Simulation summary

K6Ni2O5 (C2/m, #12) / PBE+U / net moment: 0.0 μB per atom
HfZr3Ru2N6 (P-3m1) / MACE-MPA-0 (machine-learned potential) / energy of formation: -0.8 eV per atom
KCr4V3O12 (R-3, #148) / PBE+U / theoretical gap between filled and empty bands at the mesh's k-points, which can be wider than the band gap (0 if under 0.1 eV): 0.00 eV
Cs2PtCl6 (Fm-3m), -1.5% uniaxial strain along [001] / HSEsol / theoretical band gap: 3.4 eV [experiment: unstrained Cs2PtCl6 (Fm-3m): optical gap 2.16 eV (powder)]
VN (P6_3/mmc, #194) / DFT-LDA / volume: 8 Å³ per atom [experiment: VN (Fm-3m): volume 8.82 Å³/atom (293 K, diffraction)]
dhcp La, relaxed from P63/mmc / r2SCAN meta-GGA / density: 6.163 g/cm³ / mean distance to the nearest neighbour: 3.724 Å / lattice constant a: 3.786 Å / lattice constant c: 12.06 Å / shortest distance from La to another atom: 3.724 Å [experiment: density 6.166 g/cm³ (double hexagonal, 298 K), a = 3.774, c = 12.171 Å (α, hP4, 298 K)]
Zn6SSe2Te3 (P3m1, #156) / DFT (PBEsol) / mean electron mass: 0.09 electron masses
KNbSe3 (R3m, #160) / SevenNet-0 (machine-learned potential) (remark: doubtful: the cell is unstable against strain in DFT) / elastic constant C11: 56.38 GPa / elastic constant C12: 41.59 GPa / elastic constant C13: 30.07 GPa / elastic constant C33: 55.80 GPa / elastic constant C44: -8.63 GPa